DFT results

Ti3Fe3Ir3Ga2Ge [#44]; DFT-r2SCAN; bulk elastic modulus 198 GPa
PtAlNbO6 [#60]; DFT-r2SCAN; volume 10.3 A^3/atom
Co2Pd5PbSeS [#107]; DFT-r2SCAN; formation energy -0.16 eV/atom
CsLi3Ti2F12 [#149]; DFT-r2SCAN; formation energy -3.39 eV/atom
rubidium auride [#225]; DFT-r2SCAN; formation energy -0.26 eV/atom
CuSc2GaO6 [#12]; r²SCAN+U; formation energy -2.69 eV/atom
MnAlSi2 [#11]; DFT-r2SCAN; volume 15.4 A^3/atom
BaMgSbBr [#129]; DFT-r2SCAN; bulk elastic modulus 31 GPa
Li5Fe4SiO4(PO4)3 [#1]; r²SCAN+U; formation energy -2.34 eV/atom
Co8BeAl5 [#65]; DFT-r2SCAN; formation energy -0.35 eV/atom
L12 Pt3Sn [Pm-3m]; DFT-r2SCAN; formation energy -0.39 eV/atom; vs observed: formation enthalpy -200 kJ/mol (give or take 0.022, at 298 K, by direct calorimetry)
Zr4V3CrAs4 [#11], (301) slab; DFT-r2SCAN; surface formation energy 1.93 J m⁻²
GaSi3N5 [Pna21]; DFT-r2SCAN; magnetic moment 0.00 μB/atom
AlBSF4 [#14]; r²SCAN+rVV10; formation energy -2.80 eV/atom
YHfSi [P4/nmm]; DFT-r2SCAN; formation energy -0.68 eV/atom
Sc2Ge2Te5 [Pm]; r²SCAN+rVV10; volume 28.7 A^3/atom
Al2WO6 [#14], nonmagnetic calculation; DFT-r2SCAN; calculated electronic band gap 2.16 eV
NiAuO2(NO3) [P-1]; r²SCAN+rVV10; ρ 5.46 g/cc; E_compound − E_competing phases 107 meV/atom; energy of cohesion 3.90 eV/atom
Sc4AsTe3 [#65]; DFT-r2SCAN; shear modulus 41 GPa; modulus of elasticity in tension 104 GPa
Hf3MoN6 [Cmc21]; DFT-r2SCAN; magnetic moment 0.00 μB/atom
In4C [P-3]; DFT-r2SCAN; calculated electronic band gap 0.00 eV
Ca8La4Ni3Ti6N18 [#139]; PBEsol+DMFT at 600 K with a fixed double counting, paramagnetic; paramagnetic DMFT band gap 0.0 eV; mass renormalisation factor within DMFT 2.47; DMFT Sommerfeld coefficient C_el/T per formula unit 66.1 mJ/(mol K²); highest DMFT-calculated instantaneous local moment along the quantization axis 1.14 μB; largest long-lived local moment of the paramagnet along a single axis from dynamical mean-field theory 0.63 μB
LiZnBeAlO4 [#82]; r²SCAN+rVV10; ρ 3.83 g/cc; E_compound − E_competing phases 53 meV/atom; energy of cohesion 5.42 eV/atom
WMo2N [#2]; DFT-r2SCAN; volume 13.0 A^3/atom